formula & space group & system & functional & remark & mean electron mass [m_e] & expt. \\
\hline
CuFeBr2I2 & P1, No. 1 & biaxially strained by -2% in the (010) plane & DFT (PBEsol) & - & 3.40 & - \\
Pb7S6Se & R-3, No. 148 & - & mBEEF & doubtful & 0.19 & - \\
h-tungsten trioxide & P6/mmm, No. 191 & biaxially strained by +2% in the (11-20) plane & HSE06 hybrid DFT & - & 0.28 & unstrained WO3 (P21/c): electron mass = 0.9 m_e (298 K, approximate value) \\
rubidium calcium hydride & Pm-3m, No. 221 & biaxially strained by +0.8% in the (001) plane & PBEsol+D3(BJ) & doubtful & 0.45 & - \\
ilmenite CdTiO3 & R-3 & - & DFT (PBEsol) & doubtful & 2.00 & - \\
defect chalcopyrite cadmium aluminum selenide & I-4, No. 82 & (001) biaxial strain, ε_∥ = +1.6%, ε_⊥ = 0 & DFT (PBEsol) & - & 0.18 & - \\
tungsten oxytetrabromide & I4, No. 79 & biaxially strained by -0.75% in the (001) plane & rev-vdW-DF2 & - & 0.80 & - \\
Rb2LaInO4 & P2/m & on the lattice of Rb2LaYO4 & mBEEF & - & 0.37 & - \\
In2Al2STe3 & P3m1 & -1% biaxial strain in the (0001) plane & N12 & - & 0.19 & - \\
Pb2ScBiSn2O9 & Cmmm, No. 65 & - & DFT (PBEsol) & doubtful & 0.40 & - \\
Li5PTe & P4/mmm, No. 123 & - & DFT-LDA & - & 0.44 & - \\
Tl2SnF2Cl4 & C2/m, No. 12 & (001) biaxial strain, ε_∥ = +2%, ε_⊥ = 0 & vdW-DF-cx & - & 0.92 & - \\
Al3Ga3S6TeSe2 & Cm, No. 8 & biaxially strained by +1% in the (001) plane & DFT (PBEsol) & - & 0.21 & - \\
C6H8Cl2N2Pt & P2/c, No. 13 & - & r2SCAN+rVV10 & - & 1.50 & - \\
C9H4Cl3IO & P-1, No. 2 & - & rVV10 & doubtful & 2.28 & - \\
C28H14O6 & P21/c, No. 14 & - & r2SCAN meta-GGA & - & 2.67 & - \\
tin monoxide & Pca21, No. 29 & - & LAK & - & 0.48 & - \\
K4HgP2 & R-3m, No. 166 & biaxially strained by +1% in the (11-20) plane & DFT-LDA & - & 0.29 & - \\
wurtzite ZnS & P63mc & +1.2% shear strain between [1-100] and [11-20] & DFT-LDA & - & 0.17 & unstrained ZnS (P63mc): electron mass = 0.28 m_e (experimental value quoted from Madelung's 1992 compilation) \\
ordered Sn0.25Ge0.75O2 & C2/m, No. 12 & +1% axial strain in the [100] direction & GLLB-SC & - & 0.26 & - \\
NaZnAs & P63/mmc, No. 194 & - & HSE06 hybrid DFT & - & 0.09 & - \\
K3NaNb4O12 & Im-3m & -3.6% biaxial strain in the (111) plane & DFT (PBEsol) & doubtful: the result may have an error that comes from the set-up or the analysis & 0.37 & - \\
Ba2Bi2O5 & P21/c, No. 14 & +1.5% axial strain in the [010] direction & r2SCAN+D4 & - & 0.56 & - \\
NaSbV4O12 & P-1 & +1% biaxial strain in the (001) plane & DFT (PBEsol) & - & 3.37 & - \\